Computed values

ordered PbS₀.₂₅Se₀.₅Te₀.₂₅ (P2/m, monoclinic), -0.8% biaxial strain parallel to (001) by GGA-PBEsol → strain energy 0.681 meV/atom, half-trace of the in-plane stress tensor (compression negative) -0.507 GPa
TiMoPd (P4/nmm, tetragonal) by HSE06 hybrid DFT → elastic stiffness c33 238.9 GPa, elastic stiffness c44 89.04 GPa, Poisson's ratio (Hill) 0.311, polycrystalline longitudinal sound velocity 5.756 km s⁻¹, transverse acoustic velocity v_T in polycrystalline form 3.013 km s⁻¹, Θ_D (elastic) 403.7 K
ordered Al₀.₂₅In₀.₂₅Ga₀.₅Sb₀.₇₅As₀.₂₅ (Cm, monoclinic) by r2SCAN meta-GGA → formation energy from the elements -0.28 eV/atom
Ag₂Al (C2/c, monoclinic) by r2SCAN meta-GGA → formation energy from the elements -0.05 eV/atom
RbK₄AgSb₂ (R3̄m, rhombohedral) by SevenNet-0+D3(BJ) (machine-learned potential) → formation energy from the elements -0.41 eV/atom
Sn₂S₃ (tin sesquisulfide) (C2/m, monoclinic) by BEEF-vdW → average volume per atom 25.5 Å³/atom [observed: Sn2S3 (Pnma): volume = 23.28 Å³/atom (diffraction)]
PtCoO₂ (R3̄m, rhombohedral), under biaxial strain of +2.4% in the (0001) plane, other dimensions fixed by SCAN → strain energy 18.87 meV/atom, half-trace of the in-plane stress tensor (compression negative) 12.08 GPa
In4AlPAs4 (I-4m2) by GGA-PBEsol → formation energy from the elements -0.24 eV/atom